{"compound": "Nb3Al2", "space_group": "P4/mbm", "method": "PET-MAD-S 1.6 (machine-learned potential)", "enthalpy of formation [eV/atom]": -0.3}
{"compound": "LaAlOSe2", "space_group": "C2/m", "method": "MACE-MPA-0 (machine-learned potential)", "enthalpy of formation [eV/atom]": -2.1}
{"compound": "CdHg3Se4", "space_group": "P-43m", "method": "r²SCAN+D4", "remark": "doubtful: it includes the strain energy of another functional's geometry", "enthalpy of formation [eV/atom]": -0.4}
{"compound": "Ti2RuNi2Al5", "space_group": "P4/mmm", "method": "BEEF-vdW", "remark": "doubtful: it includes the strain energy of another functional's geometry", "enthalpy of formation [eV/atom]": -0.6}
{"compound": "V5Ru2", "space_group": "C2/m", "method": "TM", "remark": "doubtful: it includes the strain energy of another functional's geometry", "enthalpy of formation [eV/atom]": -0.3}
{"compound": "Sc4Co2Au", "space_group": "R-3m", "method": "DFT-r2SCAN", "enthalpy of formation [eV/atom]": -0.3}
{"compound": "Ca2Pd5PtAl4", "space_group": "Cmmm", "method": "DFT-PBEsol", "enthalpy of formation [eV/atom]": -0.9}
{"compound": "Cu3AgZn2Si2Te8", "space_group": "C2", "method": "DFT-PBEsol", "enthalpy of formation [eV/atom]": -0.1}
{"compound": "Sc4Ru2ZnGa", "space_group": "R-3m", "method": "r²SCAN+rVV10", "remark": "doubtful: it includes the strain energy of another functional's geometry", "enthalpy of formation [eV/atom]": -0.6}
{"compound": "Ta3Te2", "space_group": "I4/mmm", "method": "DFT (LDA)", "remark": "doubtful: it includes the strain energy of another functional's geometry", "enthalpy of formation [eV/atom]": -0.3}
{"compound": "HfZrS3Te", "space_group": "Pm", "method": "PET-OMat-S (machine-learned potential)", "remark": "doubtful: it includes the strain energy of another functional's geometry", "enthalpy of formation [eV/atom]": -1.4}
{"compound": "Ag4SnSb", "space_group": "P4/mmm", "method": "r²SCAN-L", "remark": "doubtful: it includes the strain energy of another functional's geometry", "enthalpy of formation [eV/atom]": 0.1}
{"compound": "SrAuSbSe3", "space_group": "P21/m", "method": "DFT-r2SCAN", "remark": "doubtful: it includes the strain energy of another functional's geometry", "enthalpy of formation [eV/atom]": -0.9}
{"compound": "Zn3Cd3SnGe5As12", "space_group": "P1", "method": "DFT-r2SCAN", "enthalpy of formation [eV/atom]": -0.2}
{"compound": "Y3PdAg2", "space_group": "P-3m1", "method": "DFT-PBEsol", "enthalpy of formation [eV/atom]": -0.5}
{"compound": "Zn8Se4Te3S", "space_group": "R3m", "method": "DFT-PBEsol", "enthalpy of formation [eV/atom]": -0.5}
{"compound": "HfSc3Zn2Al6", "space_group": "R3m", "method": "MS0", "remark": "doubtful: it includes the strain energy of another functional's geometry", "enthalpy of formation [eV/atom]": -0.5}
{"compound": "InCdTiCl6", "space_group": "P312", "method": "DFT-PBEsol", "enthalpy of formation [eV/atom]": -1.3}
{"compound": "B2 RhGa", "method": "WC", "remark": "doubtful: it includes the strain energy of another functional's geometry", "enthalpy of formation [eV/atom]": -0.7, "lab value": "formation enthalpy = -146.4 kJ/mol, or -0.7587 eV/atom (powder, high-temperature direct synthesis calorimetry)"}
{"compound": "Mg2AlGa3Te8", "space_group": "C2", "method": "MACE-MPA-0+D3(BJ) (machine-learned potential)", "enthalpy of formation [eV/atom]": -0.5}
{"compound": "BaInAlTe4", "space_group": "P4/nbm", "method": "DFT-r2SCAN", "enthalpy of formation [eV/atom]": -1.0}
{"compound": "InSb2S4F", "space_group": "C2/m", "method": "r²SCAN+D4", "remark": "doubtful: it includes the strain energy of another functional's geometry", "enthalpy of formation [eV/atom]": -0.8}
{"compound": "Pb8Se5S", "space_group": "C2/m", "method": "DFT-r2SCAN", "enthalpy of formation [eV/atom]": -0.4}
{"compound": "Y6MgZn3Ga2", "space_group": "Cm", "method": "SevenNet-l3i5 (machine-learned potential)", "enthalpy of formation [eV/atom]": -0.4}
{"compound": "CdSe", "space_group": "Pmmn", "method": "DFT (LDA)", "remark": "doubtful: it includes the strain energy of another functional's geometry", "enthalpy of formation [eV/atom]": -0.4, "lab value": "CdSe (P63mc): formation enthalpy = -145.62 kJ/mol, or -0.7546 eV/atom"}
{"compound": "AgBi2SbTe4", "space_group": "I4/mmm", "method": "OFR2", "remark": "doubtful: it includes the strain energy of another functional's geometry", "enthalpy of formation [eV/atom]": -0.1}
{"compound": "Sr3Mg2", "space_group": "P4/mmm", "method": "DFT-r2SCAN", "enthalpy of formation [eV/atom]": 0.0}
{"compound": "Mg6S5Se", "space_group": "C2/m", "method": "DFT-r2SCAN", "enthalpy of formation [eV/atom]": -1.6}
{"compound": "Sr4CaO5", "space_group": "I4/m", "method": "MACE-MPA-0 (machine-learned potential)", "enthalpy of formation [eV/atom]": -2.9}
{"compound": "CdSnAsSb", "space_group": "R3m", "method": "PET-OMat-S (machine-learned potential)", "enthalpy of formation [eV/atom]": -0.1}
{"compound": "HgZn2Te3", "space_group": "Cc", "method": "DFT-HSE06", "enthalpy of formation [eV/atom]": -0.5}
{"compound": "BaCo2F6", "space_group": "P-31m", "method": "DFT-PBEsol", "enthalpy of formation [eV/atom]": -2.4}